Computed values

DFT (LDA) run on tetragonal indium orthotantalate in P-4m2 finished: volume per atom = 10.8 Å3/atom; vs measured: InTaO4 (P2/c): volume = 11.98 Å³/atom (diffraction)
PET-OMat-S (machine-learned potential) run on orthorhombic Ag4NbTaSc2 in Pmm2 finished: ΔH_f = 0.13 eV atom⁻¹
DFT-PBE run on orthorhombic TiHfSr2O6 in Amm2, -2% biaxial strain in the (001) plane (remark: doubtful) finished: CBM effective mass = 1.76 m_e
GLLB-SC run on Ga5AlP6 in P3m1, +1% biaxial strain in the (0001) plane, other dimensions held finished: calculated band gap = 2.08 eV
GW (G0W0 from PBE) run on monoclinic Y2GeSiO7 in Cm finished: calculated band gap = 6.68 eV
PBE+D3 run on zinc-blende aluminum monophosphide finished: calculated minimum direct band gap = 3.205 eV; vs measured: smallest direct gap = 3.62 eV (zincblende, 300 K, excitonic gap, photoluminescence)
HSE06@PBE run on rhombohedral ZrAl2CaO6 in R32, at 1.5 GPa finished: calculated minimum direct band gap = 5.708 eV
GW (G0W0 from LDA) run on tetragonal lead(II) titanate, +0.8% biaxial strain in the (001) plane finished: calculated minimum direct band gap = 3.523 eV
PET-OMat-S (machine-learned potential) run on ZrSi2N4 in Pm, -2.4% uniaxial strain along [010] finished: strain energy E_s = 7.742 meV per atom, uniaxial stress (tension positive) = -8.373 GPa
SevenNet-l3i5 (machine-learned potential) run on rhombohedral Al2GaB2N5 in R3m finished: elastic stiffness constant C11 = 179.8 GPa, elastic stiffness constant C12 = 404.3 GPa, elastic stiffness constant C13 = 107.3 GPa, elastic stiffness constant C33 = 566.5 GPa, elastic stiffness constant C44 = 79.80 GPa
PBE+D3(BJ) run on monoclinic AlB3N3P in Cm, -1.5% uniaxial strain along [001] finished: DOS within ~0.4 eV of E_F = 0.111 states/eV per atom
DFT (r2SCAN) run on tetragonal lutetium orthoniobate in P-4m2 finished: volume per atom = 11.2 Å3/atom